First-principles data

When ordered Hf0.25Zr0.25Ti0.5Si2 (No. 38) is calculated with PBE, the calculated energy gap is 0.00 eV. We ran PBEsol on WC-type vanadium nitride and found that its volume per atom is 8.4 Å^3/atom. In experiments on VN (Fm-3m), the volume is 8.82 Å³/atom (293 K, diffraction). We ran PBE on KInTe2 (I4/mcm) (+4.5% biaxial strain in the (110) plane) and found that its relative change in the (110) interplanar spacing is -2.190 %. We ran PBEsol on austenite (iron) (remark: not the ground state) and found that its net magnetization is 0.43 μB per atom. In the lab, Fe (fcc, Fm-3m) shows a saturation moment per atom of 2.5 μB (film, metastable fcc, epitaxial, high-spin, lattice constant 3.65 A). When TiGe3O8 (No. 12) is calculated with PBE, the average nearest-neighbor distance at the 6-coordinate Ti site is 1.966 Å. When paraelectric lithium niobate (No. 167) (+3% (0001) biaxial strain) is calculated with PBE, the volume per atom is 11.3 Å^3/atom. Experiment gives unstrained LiNbO3 (R-3c) a volume of 10.29 Å³/atom (diffraction). When cadmium sulfide (No. 186) (using the CdSe cell parameters) is calculated with B3LYP, the calculated energy gap is 1.94 eV. In the lab, unstrained CdS (P63mc) shows a band gap of 2.4 eV (bulk). When Hg8S5Se3 (P3m1) (+0.8% uniaxial strain along [0001]) is calculated with PET-OMAD-S (machine-learned potential), the volume per atom is 26.7 Å^3/atom. When α-tin (No. 227) is calculated with PBE+SOC (remark: doubtful), the density of states within about 0.2 eV of the Fermi energy is 0.077 states/eV per atom. When ZnMn2S3 (No. 71) ([001] axis strained uniaxially by +1.5%) is calculated with PBEsol (remark: not the ground state), the net magnetization is 1.44 μB per atom. When zinc-blende Si0.5Ge0.5 is calculated with LDA, the vL (polycrystal) is 6.446 km s⁻¹, the S-wave velocity of the polycrystalline material is 3.914 km s⁻¹ and the θD from the mean sound velocity is 469.8 K. We ran EAM (force field) on AgCo3 (No. 47) (-3% (001) biaxial strain) and found that its volume per atom is 12.6 Å^3/atom. When HgSnPb2Te4 (No. 139) is calculated with PBEsol, the calculated energy gap is 0.00 eV. We ran PBEsol on Sc2YN3 (No. 164) (under biaxial strain of -4.5% in the (0001) plane, other dimensions fixed) and found that its average nearest-neighbor distance is 2.217 Å, its min. Sc–1NN distance is 2.199 Å and its distance from Sc to its farthest first-shell neighbor is 2.199 Å. When ordered Mg0.25Cd0.5Zn0.25Te (No. 156) is calculated with MACE-MPA-0+D3(BJ) (machine-learned potential), the volume per atom is 33.0 Å^3/atom. When In2KCl3 (No. 71) is calculated with LDA, the electron effective mass m* is 0.47 m0. When A-type gadolinium oxide ([1-100] axis strained uniaxially by -4.5%) is calculated with rigid-ion Morse (force field) (remark: without LO-TO splitting), the ω_max(Γ) is 493 cm⁻¹. Measurements on unstrained Gd2O3 (Ia-3) find a highest zone-centre phonon of 569 cm⁻¹ (powder, Raman). When ordered Hf0.25Ti0.75O2 (No. 65) (-3% (100) biaxial strain) is calculated with PBEsol, the electron effective mass m* is 0.75 m0. When Ba4SbNbS8 (No. 12) is calculated with vdW-DF-C09 (remark: doubtful: the average over energy may be far from the value at the Fermi level itself, and can even change the other way), the density of states within about 0.4 eV of the Fermi energy is 0.186 states/eV per atom. When FeMoB2 (No. 109) is calculated with SevenNet-0 (machine-learned potential), the compression modulus is 251 GPa. When VNb2Ta2N5 (No. 44) is calculated with PET-OMAD-S (machine-learned potential), the enthalpy of formation is -1.16 eV atom⁻¹. We ran PET-OMAD-S (machine-learned potential) on K5TeCl3 (P-62m) and found that its lowest zone-center optical phonon frequency (negative if imaginary) is -86.44 cm⁻¹. When NbTa2 (P-3m1) is calculated with PET-OMat-S (machine-learned potential), the lowest zone-center optical phonon frequency (negative if imaginary) is 84.70 cm⁻¹. When CdPbTe2O6 (No. 6) is calculated with PBEsol, the volumetric mass density is 6.929 g cm⁻³, the average nearest-neighbor distance is 2.005 Å, the lattice parameter a is 4.016 Å, the lattice parameter b is 5.779 Å, the length of lattice vector c is 6.931 Å and the β (conventional cell) is 92.19 deg. When GaZnPtCa (No. 160) is calculated with PET-OMAD-S (machine-learned potential), the lowest zone-center optical phonon frequency (negative if imaginary) is 85.43 cm⁻¹. When NbZrSr2O6 (No. 123) is calculated with SevenNet-l3i5 (machine-learned potential), the shear modulus (VRH average) is 69.78 GPa, the modulus of elasticity (Hill average) is 182.0 GPa, the Poisson's ratio from the Hill-averaged bulk and shear moduli is 0.304, the vL (polycrystal) is 6.824 km s⁻¹, the S-wave velocity of the polycrystalline material is 3.622 km s⁻¹ and the θD from the mean sound velocity is 497.5 K. We ran PBE on MnFe2CoPt2 (P2/m) and found that its volume per atom is 13.6 Å^3/atom. When NiAs-type molybdenum mononitride (No. 194) (under 10 GPa) is calculated with PBE, the density of states within about 0.2 eV of the Fermi energy is 0.468 states/eV per atom and the average vF is 6.946 10⁵ m/s. When Ga3ScO6 (No. 8) (+2.4% (001) biaxial strain) is calculated with PBEsol, the volume per atom is 10.8 Å^3/atom. When rock-salt lead selenide ([110] axis strained uniaxially by -1.6%) is calculated with GFN1-xTB (tight binding), the volume per atom is 25.9 Å^3/atom. In experiments on unstrained PbSe (Fm-3m), the volume is 28.67 Å³/atom (298 K, diffraction). When Al5Sc2BN8 (No. 156) is calculated with MACE-MPA-0 (machine-learned potential) (remark: without LO-TO splitting), the ω_max(Γ) is 1058 cm⁻¹. When orthorhombic iron disulfide (under biaxial strain of +2% in the (001) plane, other dimensions fixed) is calculated with r2SCAN, the lowest zone-center optical phonon frequency (negative if imaginary) is 203.8 cm⁻¹.